First-principles data

CsKSn2P2 in P3m1 (1 + 1 superlattice) was studied in r²SCAN, where its density ρ equals 4.117 g/cm3, its mean nearest-neighbour distance equals 2.883 Å, its unit cell dimension a equals 4.050 Å, its unit cell dimension c equals 13.38 Å, its average distance between K and its 3 nearest neighbours equals 3.223 Å and its average distance between Cs and its 3 nearest neighbours equals 3.473 Å.
Within rev-vdW-DF2, an isolated sheet of MgSiS3 (180°-twisted bilayer, S-on-S stacking) is found to have an electronic density of states near the Fermi level (within about 0.2 eV) of 0.326 states/eV per atom and a bilayer E_bind per unit area of 0.304 J/m².
Within HSE06, a sheet of BiSbSe3 (two layers, parallel, Se over Sb) (remark: doubtful) is found to have a valence band maximum below the vacuum level of 5.7 eV.
Within PBE, YScN2 in R-3m is found to have an electronic density of states near the Fermi level (within about 0.4 eV) of 0.040 states/eV per atom.
AlIn2As2Sb in Imm2 was studied in PET-OMat-S (machine-learned potential), where its enthalpy of formation equals -0.2 eV atom⁻¹.
Within PET-OMat-S (machine-learned potential), PbSiC2 in P6_3mc is found to have a cell volume per atom of 14 Å³/atom.
Within BLYP, infinite-layer CoSrO2 is found to have a cell volume per atom of 14 Å³/atom.
A sheet of PbGeSe2Te (two layers, turned 180°, Se over Se) was studied in r²SCAN+SOC, where its electronic density of states near the Fermi level (within about 0.2 eV) equals 0.582 states/eV per atom.
NbTaScLaO8 in I-4 (superlattice period 1 + 1) was studied in PBEsol, where its hole effective mass (harmonic mean over directions) equals 1.685 m₀.
HfTiTa2N4 (hafnium titanium tantalum nitride) in P2/m was studied in r²SCAN, where its density ρ equals 12.60 g/cm3, its mean nearest-neighbour distance equals 2.183 Å, its unit cell dimension a equals 5.365 Å, its unit cell dimension b equals 3.100 Å, its unit cell dimension c equals 5.412 Å and its conventional unit cell angle β equals 109.4 deg.
KSnSb (potassium tin antimonide) in P6_3mc was studied in r²SCAN, where its bulk modulus B equals 24 GPa.
Within PBE, PbBrCl (lead bromide chloride) in P-42_1m (superlattice period 2 + 2) (remark: doubtful) is found to have an effective mass of electrons of 0.57 m₀.
Within PET-MAD-S 1.6 (machine-learned potential), HfZrH4 in R-3m is found to have an enthalpy of formation of -0.6 eV atom⁻¹.
Within PW91, In2SbAs in P3m1 (superlattice period 1 + 1) is found to have a calculated VBM–CBM gap of 0.0 eV. In the lab, InAs0.50Sb0.50 (alloy, zinc blende, F-43m) shows a band gap of 0.11 eV (film, 5 K, magneto-infrared transmission).
FeRuCo2Ni2 in Pc (2 + 2 superlattice) was studied in MACE-MPA-0 (machine-learned potential), where its bulk modulus B equals 188 GPa.
Within PBE, SnTiSe4 (tin titanium selenide) in I-4 (remark: doubtful) is found to have a cell volume per atom of 32 Å³/atom.
Within PBEsol, BaPbTi2O6 (barium lead titanium oxide) in Pmc2_1 (superlattice period 2 + 2) is found to have a cell volume per atom of 13 Å³/atom.
Within LDA, intermetallic RhNiCu in P3m1 is found to have a calculated VBM–CBM gap of 0.0 eV.
Within SevenNet-l3i5+D3(BJ) (machine-learned potential), a sheet of HfSe2 (two layers, turned 180°, Se over a deeper Se) is found to have a bilayer E_bind per unit area of 0.384 J/m².
alpha-titanium was studied in revPBE (remark: doubtful: the average over energy may be far from the value at the Fermi level itself, and can even change the other way), where its electronic density of states near the Fermi level (within about 0.4 eV) equals 1.179 states/eV per atom.
Within PET-OMat-S (machine-learned potential), In2GaAlSb4 (indium gallium aluminum antimonide) in Pm is found to have an enthalpy of formation of -0.1 eV atom⁻¹.
Within PBEsol, Mg2Na2SbAs in Pccm (superlattice period 2 + 2) is found to have a calculated VBM–CBM gap of 1.0 eV.
Within GFN1-xTB (tight binding), SnSi2 in I41/amd is found to have a modulus of rigidity (Hill average) of 31.41 GPa, a VRH-averaged elastic modulus E of 82.94 GPa, a single-crystal elastic constant C11 of 123.9 GPa, a single-crystal elastic constant C12 of 41.90 GPa, a single-crystal elastic constant C13 of 61.82 GPa and a single-crystal elastic constant C33 of 113.3 GPa.
Within PBEsol, NaBiTe2 in I41/amd is found to have an enthalpy of formation of -0.5 eV atom⁻¹.
An isolated sheet of InGaS2 (indium gallium sulfide) (parallel bilayer, S-on-In stacking) was studied in PET-OMAD-S+D3(BJ) (machine-learned potential), where its bilayer E_bind per unit area equals 0.441 J/m².
Within r²SCAN, an isolated sheet of Tl2O (dithallium oxide) (parallel bilayer, Tl-on-O stacking) is found to have a bilayer E_bind per unit area of 0.133 J/m².
Within PET-OMAD-S (machine-learned potential), Ta6BSi2 in P-62m is found to have a modulus of rigidity (Hill average) of 107.6 GPa, a VRH-averaged elastic modulus E of 274.7 GPa, a single-crystal elastic constant C11 of 344.0 GPa, a single-crystal elastic constant C12 of 138.5 GPa, a single-crystal elastic constant C13 of 140.1 GPa and a single-crystal elastic constant C33 of 318.0 GPa.
Within r²SCAN, an isolated sheet of MoTe2 (molybdenum(IV) telluride) (2L, θ = 180°, Te-over-hollow registry) is found to have a calculated min. direct gap of 1.145 eV.
Within PBEsol, Pb2HfZrO6 (lead hafnium zirconium oxide) in P4mm (superlattice period 1 + 1) is found to have an average high-frequency dielectric constant of 6.166, a long-wavelength index of refraction (isotropic average) of 2.483 and an extraordinary minus ordinary refractive index of -0.076.
Within LDA, intermetallic HfZr in P-6m2 (superlattice period 1 + 1) is found to have an electronic density of states near the Fermi level (within about 0.4 eV) of 1.041 states/eV per atom, a Drude plasma energy ħω_p averaged over directions of 3.781 eV, an unscreened plasma energy in the basal plane of 3.842 eV, a free-carrier plasma energy in the c direction of 3.655 eV, a product of resistivity and electron mean free path, averaged over directions of 15.17 10⁻¹⁶ Ω m² and a resistivity–mean free path product in the basal plane of 16.00 10⁻¹⁶ Ω m².
intermetallic PdPtAu2 in P-6m2 (superlattice period 2 + 2) was studied in LDA, where its density ρ equals 18.51 g/cm3, its mean nearest-neighbour distance equals 2.771 Å, its unit cell dimension a equals 2.771 Å, its unit cell dimension c equals 18.76 Å, its average distance between Pt and its 12 nearest neighbours equals 2.819 Å and its average distance between Pd and its 12 nearest neighbours equals 2.791 Å.
An isolated sheet of BiSbTe3 (2L, θ = 180°, Te atop Sb) was studied in LDA, where its valence band maximum below the vacuum level equals 5.1 eV.